We ran DFT (PBEsol) on hexagonal lanthanum bromide (biaxially strained by -2.4% in the (0001) plane) (remark: without LO-TO splitting) and found that its maximum zone-center phonon frequency (no LO-TO splitting) is 162 cm-1.

When O3-lithium chromium oxide is calculated with MACE-MPA-0 (machine-learned potential) (remark: not the ground state; without LO-TO splitting), the maximum zone-center phonon frequency (no LO-TO splitting) is 512 cm-1. In the lab, it shows a highest zone-centre phonon of 589 cm⁻¹ (powder, Raman scattering at ambient conditions).